formula & symmetry & measured & functional & result \\
\hline
Ti6WO15 & P21/m & - & HSE & calculated direct band gap 3.40 eV; calculated fundamental gap including spin–orbit effects 2.75 eV \\
monoclinic CaMgAl$_{2}$Si$_{2}$N$_{6}$ & Pc & - & r²SCAN & calculated direct band gap 4.44 eV \\
orthorhombic Ga$_{2}$ZrO$_{5}$ & Cmcm & - & HSE & calculated direct band gap 5.32 eV \\
orthorhombic Li$_{2}$CdSnS$_{4}$ & C222$_{1}$ & Li2CdSnS4 (Pmn21): band gap = 3.26 eV (powder, diffuse reflectance) & HSE & calculated direct band gap 3.18 eV; calculated fundamental gap including spin–orbit effects 3.17 eV \\
monoclinic KY$_{2}$InSe$_{4}$ & P2/m & - & HSE & calculated direct band gap 1.75 eV \\
orthorhombic La$_{3}$Zn$_{3}$As$_{3}$N$_{2}$ & Pmmn & - & HSE & calculated direct band gap 0.58 eV \\
monoclinic MoReON$_{3}$H$_{2}$ & Pm & - & HSE & calculated direct band gap 2.71 eV \\
cubic Bi$_{13}$O$_{20}$ & P23 & - & HSE & calculated direct band gap 1.81 eV; theoretical density 9.10 g/cc; decomposition energy (negative if stable) 33 meV/atom \\
stannite-type Cu2CoSiS4 & - & - & HSE & calculated direct band gap 2.28 eV \\
SrHfO3 & Pnma & SrHfO3 (Pnma): band gap = 6.1 eV (film, spectroscopic ellipsometry) & HSE & calculated direct band gap 5.85 eV; calculated fundamental gap including spin–orbit effects 5.75 eV \\
calcite-type InBO$_{3}$ & R$\bar{3}$c & band gap = 5.3 eV (calcite type, powder) & HSE & calculated direct band gap 5.21 eV; calculated fundamental gap including spin–orbit effects 4.71 eV; theoretical density 5.50 g/cc; decomposition energy (negative if stable) -81 meV/atom \\
hexagonal Sr$_{3}$GaN$_{3}$ & P6$_{3}$/m & - & HSE & calculated direct band gap 1.54 eV \\
monoclinic ordered CdSnAs$_{1.5}$P$_{0.5}$ & C2 & - & HSE & calculated direct band gap 0.51 eV; calculated fundamental gap including spin–orbit effects 0.44 eV \\
In2Ti2O7 & Fd-3m & - & HSE & calculated direct band gap 2.25 eV; calculated fundamental gap including spin–orbit effects 2.03 eV \\
MgZnAl2GeTe3 & P21 & - & HSE & calculated direct band gap 1.98 eV; theoretical density 4.29 g/cc; decomposition energy (negative if stable) 38 meV/atom \\
monoclinic AgSCN & - & AgSCN (C2/c): band gap = 3.4 eV (powder, nanostructure, diffuse reflectance) & HSE & calculated direct band gap 3.74 eV; calculated fundamental gap including spin–orbit effects 3.45 eV \\
LaB3C3 & Pm-3n & - & HSE & calculated direct band gap 2.51 eV \\
tetragonal CuInI$_{4}$ & I$\bar{4}$ & - & HSE & calculated direct band gap 2.78 eV; calculated fundamental gap including spin–orbit effects 2.55 eV; theoretical density 4.40 g/cc; decomposition energy (negative if stable) -28 meV/atom \\
triclinic BiScO$_{4}$ & P$\bar{1}$ & - & HSE & calculated direct band gap 2.13 eV \\
trigonal CsRb$_{2}$As$_{2}$Cl$_{9}$ & P$\bar{3}$m1 & - & HSE & calculated direct band gap 3.10 eV \\
Sc2Si2O7 & P43212 & - & HSE & calculated direct band gap 6.59 eV \\
tetragonal AgMg$_{2}$GaS$_{4}$ & I$\bar{4}$2m & - & HSE & calculated direct band gap 3.33 eV; calculated fundamental gap including spin–orbit effects 3.25 eV \\
monoclinic Fe$_{2}$Cr$_{3}$O$_{12}$ & P2$_{1}$/c & - & r2SCAN+U+rVV10 & calculated direct band gap 2.27 eV \\
tetragonal ordered Mg$_{0.2}$Cd$_{0.8}$Te & I$\bar{4}$m2 & - & HSE & calculated direct band gap 1.85 eV; calculated fundamental gap including spin–orbit effects 1.56 eV \\